According to DFT (PBEsol), CrAu4 (I4/m) (spins alternating (110) planes) has a computed band gap of 0.00 eV.
At the DFT (LDA) level, Bi6PbS10 (R-3m) shows a computed band gap of 0.29 eV.
According to DFT (r2SCAN), HfTiW2Si4 (Pm) has a computed band gap of 0.00 eV.
According to GW (G0W0 from PBE), PtHfS4 (P2/m) has a computed band gap of 1.36 eV.
At the DFT (PBE) level, ordered CsPbCl1.5I1.5 (Pmm2) shows a computed band gap of 1.86 eV.
According to DFT (PBEsol), NiCoHfSi2 (I-4m2) ([001], [110] shear strain component = +2.4%) has a computed band gap of 0.00 eV.
According to hybrid DFT (HSE06), SnSi3CGe3 (R3m) has a computed band gap of 0.00 eV.
According to PW91, tetragonal perovskite TaRbO3 (P4mm) has a computed band gap of 2.13 eV.
According to GW (G0W0 from PBE), CaCl2 (Fm-3m) ([110], [001] shear strain component = +1.12%) has a computed band gap of 7.58 eV. Experimentally, unstrained CaCl2 (Pnnm) has a band gap of 10.5 eV (single crystal, XPS and quantum yield).
At the PBEsol+D3 level, rock-salt ZnO shows a computed band gap of 1.13 eV. Experimentally, ZnO (phase not stated) has a band gap of 3.35 eV (bulk literature value).
According to DFT (LDA), ordered Mg0.5Cd0.5SnO3 (R3) (under 2.5 GPa pressure) has a computed band gap of 1.63 eV.
According to DFT (r2SCAN), ordered Ge0.25Si0.75O2 (C2/m) (+2% strain along the [001] axis, no transverse cell relaxation) has a computed band gap of 4.75 eV.
At the PBE+D3(BJ) level, Mo2WTaSe8 (P-6m2) ((11-20)-plane biaxial strain: -1.5%) shows a computed band gap of 0.00 eV.
At the DFT (PBEsol) level, marcasite-type RuAs2 (Pnnm) (under 4 GPa pressure) shows a computed band gap of 0.43 eV. Experiment gives RuAs2 (Pnnm) at ambient pressure a band gap of 0.69 eV (powder, temperature-dependent resistivity).
According to revTPSS, CuAgSc2 (P4mm) has a computed band gap of 0.00 eV.
At the revPBE+D3(BJ) level, As2Se3 (C2/m) shows a computed band gap of 0.32 eV. As measured, As2Se3 (amorphous) has an optical gap of 1.76 eV (Tauc plot).